* AlTlBiAsTe4 [P2/m]: LDA isotropic aggregate V_S 1.942 km/s, θ_D from the mean sound velocity 209.0 K
* InGa5PAs5 [Pmm2]: LDA cell volume per atom 23 Å^3/atom
* Li2ZnSiS2Te2 [C2]: PET-OMat-S (machine-learned potential) bulk modulus 36 GPa
* PbB2ZrS3O3 [P1]: SevenNet-l3i5 (machine-learned potential) cell volume per atom 18 Å^3/atom
* AgCu2SbTe4 [I-42m], at 4 GPa: PBEsol (remark: without LO-TO splitting) highest phonon wavenumber at q = 0 (without LO–TO splitting) 214 cm-1
* sodium thallium barium bromide (NaTlBa2Br6) [R3]: WC effective mass of electrons 1.25 mₑ
* Ti3RuAg4 [P4/mmm]: LDA (VWN) density of states within about 0.2 eV of the Fermi energy 0.886 states/eV per atom, near-E_F spin polarization 2.06 %, largest single-site spin moment (m_max) 0.469 Bohr magnetons
* rubidium gold oxide (RbAuO2) [Cmcm]: LDA calculated energy band gap 1.4 eV
* Sc6SbAs3Se2 [C2]: vdW-DF2 density of states within about 0.4 eV of the Fermi energy 0.477 states/eV per atom
* intermetallic TaRhAu2 [P4/mmm]: PBEsol product of resistivity and electron mean free path, averaged over directions 9.245 10⁻¹⁶ Ω m², ρλ figure of merit for basal-plane transport 9.864 10⁻¹⁶ Ω m², ρλ along the c-axis 8.216 10⁻¹⁶ Ω m², Poisson's ratio (Hill) 0.393, v_L (polycrystal) 4.142 km/s, isotropic aggregate V_S 1.740 km/s
* SnPb6S3Te4 [Cm]: HSE06 calculated energy band gap 0.5 eV
* V2S3Se [Pm]: r2SCAN+rVV10 ρ_calc 4.189 g/cc, nearest-neighbor distance averaged over all atoms 2.354 Å, unit-cell parameter a 5.800 Å, lattice constant b 3.255 Å, lattice parameter c 5.817 Å, lattice parameter β (conventional cell) 90.08 degrees
* Ba3AsCl3 [Pm-3m]: r2SCAN+D3(BJ) cell volume per atom 38 Å^3/atom
* SnNI [P4/nmm]: rVV10 ρ_calc 6.051 g/cc, nearest-neighbor distance averaged over all atoms 2.642 Å, unit-cell parameter a 3.940 Å, lattice parameter c 9.180 Å, ⟨d⟩ from the Sn site to its 4 NNs 2.220 Å
* SrAuP [P-6m2]: WC calculated energy band gap 0.0 eV
* lithium ruthenium fluoride (LiRuF6) [P312], +2% equibiaxial strain in (11-20): DD-PBE0 calculated energy band gap 6.2 eV
* GeSn [Pmma], on the lattice of SiSn: LDA density of states within about 0.2 eV of the Fermi energy 0.082 states/eV per atom
* BaAuSi2Ge [I4mm]: LDA density of states within about 0.2 eV of the Fermi energy 0.231 states/eV per atom
* Zr3RhAl3Sn2 [P-62m]: PET-OMat-S (machine-learned potential) cell volume per atom 20 Å^3/atom
* Bi3SbTe6 [Cm]: HISS calculated energy band gap 1.0 eV
* SrGeCl6 [Fm-3m]: HISS calculated direct band gap 3.780 eV, G_H 8.87 GPa, VRH-averaged elastic modulus E 23.83 GPa, elastic stiffness coefficient c11 64.46 GPa, elastic stiffness coefficient c12 5.99 GPa, elastic stiffness coefficient c44 2.79 GPa
* Mg2PtSi [P63/mmc]: SevenNet-0 (machine-learned potential) cell volume per atom 17 Å^3/atom; vs experiment: volume 16.73 Å³/atom (diffraction)
* intermetallic Hf2SnBi3 [P-4m2]: HSE06 cell volume per atom 26 Å^3/atom
* intermetallic W2Ti [Cmmm]: HSE06 cell volume per atom 16 Å^3/atom